Simulation summary

At the r2SCAN meta-GGA level, Ti2NbCo3 (space group Amm2) (remark: doubtful: it includes the strain energy of another functional's geometry) shows a formation energy of 0.13 eV per atom.

At the DFT (PBEsol) level, bismuth ferrite (space group R3m, No. 160) shows a magnetic moment of 0.65 μ_B/atom. As measured, BiFeO3 (perovskite) has a saturation moment per atom of 0.01 μB (in a saturating field, 5 K, weak ferromagnetism of canted antiferromagnet, epitaxial film, SQUID magnetometry).

According to DD-RSH-CAM, SiH8 (space group I-4m2, No. 119) (at 2 GPa) has a theoretical bandgap of 10.28 eV.

According to MACE-MPA-0+D3(BJ) (machine-learned potential), AgH2OCl (space group Pmma, No. 51) has a mean atomic volume of 14.0 Å³ per atom.

At the BEEF-vdW level, KNaPH (space group P3m1, No. 156) (+3% uniaxial strain along [11-20]) shows a mean atomic volume of 24.7 Å³ per atom.

At the HSE06 hybrid DFT level, germanium selenide (space group P6_3/mmc, No. 194) shows a mean atomic volume of 22.5 Å³ per atom. Experimentally, GeSe (Pnma) has a volume of 22.57 Å³/atom (diffraction).

At the MACE-MPA-0 (machine-learned potential) level, BeZn2Se2Te (space group P3m1, No. 156) shows a VRH shear modulus G of 29.83 GPa, an E_Hill of 76.75 GPa, a C11 of 108.3 GPa, a C12 of 40.03 GPa, a C13 of 31.10 GPa and a C33 of 117.8 GPa.

According to HSE06 hybrid DFT, SrSbAsO6 (space group P312) has a photon energy at which the absorption coefficient reaches 10 μm⁻¹ of 5.902 eV, a reflectance at 589 nm of 7.962 %, a 589 nm refractive index of 1.786, an extinction coefficient at 589 nm of 0.000, a 193 nm refractive index of 2.150 and an extinction coefficient at 193 nm of 0.307.